Computed values

DD-RSH-CAM with spin-orbit coupling predicts that triclinic O₇Sr₂V₂ has a theoretical band gap of 7.09 eV. Experiment gives O7Sr2V2 (P-1) a band gap of 2.97 eV (powder, UV-visible absorption edge).
r2SCAN+rVV10 gives Bi₈CsORu₂Ti₁₈ in P3̄m1, No. 164 a theoretical band gap of 0.00 eV.
HSE predicts that CdS₄Zn₃ in I4̄2m, No. 121 has a theoretical band gap of 2.99 eV. When Cd0.25Zn0.75S (alloy, P63mc) is measured, the band gap is 3.2 eV (film, optical absorption).
HSE predicts that Ga2AsP in Pmc21 has a theoretical band gap of 1.77 eV. When Ga2AsP (alloy, F-43m) is measured, the band gap is 2.0 eV (300 K).
HSE gives cubic Cl₃CsHg a theoretical band gap of 0.50 eV.
HSE predicts that BrMoSe in F4̄3m, No. 216 has a theoretical band gap of 1.72 eV.
HSE predicts that AgAsO3 in Fd-3m has a theoretical band gap of 1.10 eV.
r²SCAN gives InO₃W in Fd3̄m, No. 227 a theoretical band gap of 0.00 eV.
r²SCAN gives Cu₃Ir in I4₁32, No. 214 a theoretical band gap of 0.00 eV.
r2SCAN+U gives Gd15MgTi15SiO48 in P1 a theoretical band gap of 1.06 eV.
r2SCANh predicts that AlInO₃ in P6₃/mmc, No. 194 has a theoretical band gap of 3.97 eV.
r2SCANh predicts that Ga₃InO₆ in P1̄, No. 2 has a theoretical band gap of 3.55 eV. As measured, (In0.25Ga0.75)2O3 (alloy) has a band gap of 4.55 eV (PLD film).
HSE gives NaNbS₆ in Cc, No. 9 a theoretical band gap of 2.47 eV.
r²SCAN predicts that O₃PtZn in R3̄, No. 148 has a theoretical band gap of 2.03 eV.
r2SCANh predicts that In₇O₃₂PdSV₇ in P1, No. 1 has a theoretical band gap of 2.09 eV.
r2SCAN+rVV10 predicts that HIn₈Sb₈Te₈Zn₈ in Cm, No. 8 has a theoretical band gap of 0.00 eV.